crystal & symmetry & system & method & result & measured \\
\hline
Na$_2$In$_2$GeSe$_6$ & Cc & - & DD-RSH-CAM & calculated largest energy gap near the Fermi level 2.947 eV; calculated E$_{gap}$ (HOMO-LUMO) 2.947 eV & band gap 2.47 eV (powder, UV-vis-NIR diffuse reflectance) \\
(110)-oriented SrRhAuGa$_2$ surface & P4/nmm & 6.5 Å thick layer & r2SCAN & electron work function 3.57 eV & - \\